Computed values

ScGe₂SbS₅ [P3m1, #156], 2D sheet, 1L nanosheet by rev-vdW-DF2 => theoretical smallest valence-to-conduction band gap at the same k-point 0.895 eV
tin germanide (SnGe₃) [Pmn2₁, #31], V_Ge× (site 5 of 6), 32-atom supercell, Sn-rich conditions by r2SCAN => E_form 1.91 eV
manganese arsenide (Mn₃As₂) [C2/m, #12] by PBEsol => average volume per atom 13.3 Å^3/atom
Hf4PtCd, (100) film, about 12 Å thick ({001} on the underlying tetragonal axes) by PBE => a-axis length 3.288 Å, lattice parameter b 6.564 Å, mean NN distance 2.833 Å, z_max − z_min of the atomic positions 9.577 Å
ZnGeAs2 [R3m] by r2SCAN => density of states N(E) averaged over approximately EF ± 0.2 eV 0.123 states/eV per atom
wurtzite cadmium selenide, V_Cd×, supercell of 36 atoms by PBE+D3(BJ) (remark: doubtful) => total magnetization of the cell 0.484 μ_B, largest local spin magnetic moment μ_spin 0.091 μ_B
tantalum diselenide [P6₃/mmc, #194], 2D sheet, 2-layer-thick film by PBE+D3(BJ) => cleavage energy Ecl 0.62 J/m^2
4H-silicon carbide, N_C (site 1 of 2), 1 in every 16 substituted by PBEsol => a-axis length 3.078 Å, c-axis length 10.04 Å, ⟨d⟩ from the doped site to its 4 NNs 1.915 Å, relative change in volume per atom -0.567 %
In3Cu5O4 [P2], (100) surface, 9.0 Å film by PW91 => density of states N(E) averaged over approximately EF ± 0.2 eV 0.072 states/eV per atom
intermetallic IrNiCu [P3m1, #156] by PBE => a-axis length 2.650 Å, c-axis length 6.292 Å, mass density 13.64 g/cm3, mean NN distance 2.544 Å, average distance from Ni to its 12 nearest neighbors 2.601 Å
disodium chromate [Cmcm, #63] by PBEsol => average volume per atom 13.7 Å^3/atom [expt.: volume = 13.84 Å³/atom (diffraction)]
Ge3Si [P3m1], neutral Si-on-Ge antisite (site 6 of 6), 32-atom cell, Si-rich by PBEsol => E_form 0.08 eV
indium gallium telluride (InGaTe₂) [R3̄m, #166], V_Ga×, 28-atom supercell, referenced to the pure elements by PBE+D3(BJ) (remark: doubtful: it includes the strain energy of another functional's geometry) => E_form 0.05 eV
SnPtS₃Se [P3m1, #156], -0.8% biaxial strain in the (0001) plane, indexed on the ordered cell by PBE+D3(BJ) => theoretical largest Eg near the Fermi energy 0.641 eV, theoretical HOMO-LUMO energy gap ΔEHL 0.641 eV
β-gallium(III) nitride (110) surface, 11.1 Å thick layer by HSE06@PBE => theoretical band gap Eg 2.81 eV [expt.: bulk GaN (zincblende, F-43m): band gap = 3.28 eV]
barium indium oxide (Ba₃In₂O₆) [I4/mmm, #139], (101) surface, 12.3 Å thick layer by PBEsol => mean NN distance 2.236 Å, distance between the top and bottom atomic planes of the slab 11.72 Å, shortest interatomic distance 2.042 Å